With PET-MAD-S 1.6 (machine-learned potential), we obtain for TiW₂Ge₂ (space group P4/mbm) an energy of formation of 0.1 eV per atom. With r2SCAN, we obtain for RhPdNi₂Ge₂ (space group P4mm) (under uniaxial strain of +1.5% in the [100] direction, other dimensions fixed) a mean distance to the nearest neighbour of 2.395 Å, a shortest distance from Ge to its first shell of neighbours of 2.367 Å and a longest distance from Ge to its first shell of neighbours of 2.626 Å. Calculations on W₂Ni (space group I4/mcm) with r2SCAN yield a density of 16.79 g/cm³, a mean distance to the nearest neighbour of 2.483 Å, a lattice constant a of 5.969 Å, a lattice constant c of 4.733 Å and a mean distance from the W site to its 15 nearest neighbours of 2.888 Å. With LDA, we obtain for N (space group P6₃/mmc) ((0001) biaxial strain, ε = +2%) a volume of 18 Å³ per atom. Calculations on TaNbMo₂ (space group Pmmm) ((010) biaxial strain, ε = -2%) with PBEsol yield a volume of 16 Å³ per atom. Calculations on Fe6Co2MnNi (space group P4mm) (P4mm order with 0% unlike pairs) with r2SCAN yield a net moment of 2.5 μB per atom. Calculations on CS₂ (space group P4₂/mnm) with PET-MAD-S 1.6+D3(BJ) (machine-learned potential) (remark: doubtful: it relaxed to a cell whose proportions differ from the given one's by over 8%; without LO-TO splitting) yield a top optical phonon of 1536 cm⁻¹. Experiment gives CS2 (Cmce) a highest zone-centre phonon of 1530 cm⁻¹ (ATR infrared). With PBEsol, we obtain for SrC₂ (space group P1̄) (starting from P1̄ structure 2) a density of 3.318 g/cm³, a mean distance to the nearest neighbour of 1.759 Å, a lattice constant a of 4.094 Å, a lattice constant b of 4.095 Å, a lattice constant c of 4.145 Å and a shortest distance from Sr to another atom of 2.755 Å. Experimentally, SrC2 (tetragonal, I4/mmm) has a density of 3.2 g/cm³.